First-principles data

compound & space group & system & functional & remark & work function [eV] & measured \\
\hline
MnP-type nickel monogermanide (100) & - & 8.0 Å thick & PW91 & - & 4.7 & - \\
tantalum(IV) sulfide (TaS$_2$) & R$\bar{3}$m & atomically thin sheet, 4-layer stack & LDA+SOC & - & 5.4 & TaS2 (P63/mmc): work function 5.6 eV \\
HfSnSe4 & - & sheet & MS2 & - & 5.9 & - \\
cobalt disulphide (CoS$_2$) & Pa$\bar{3}$ & (001) face, 10.8 Å thick & GGA-PBEsol & - & 4.8 & - \\
NiRhCuAl (110) & Pmm2 & 6.4 Å thick & r2SCAN meta-GGA & - & 4.9 & - \\
TiMoN (110) & I4$_1$md & 4.4 Å thick & GGA-PBE & - & 3.6 & - \\
C49 TiSi2 & Cmcm & (001) surface, 5.3 Å film & DFT-LDA & - & 4.7 & TiSi2 (Fddd): work function 3.95 eV \\
Mo$_2$As$_2$O (0001) & R$\bar{3}$m & 18.9 Å thick & GGA-PBE & - & 4.5 & - \\
NaTl & - & (001) film, about 8 Å thick, with Rb for the outermost Na & GGA-PBEsol & - & 2.1 & - \\
monoclinic cupric fluoride (001) & - & 11.7 Å thick & GGA-PBE & - & 7.2 & - \\
CuSnO$_2$ & P4mm & atomically thin sheet, 3-layer stack & PBE+D3(BJ) & doubtful & 5.1 & - \\
LaSn$_2$ (100) & Cmmm & 6.8 Å thick & GGA-PBEsol & - & 3.7 & - \\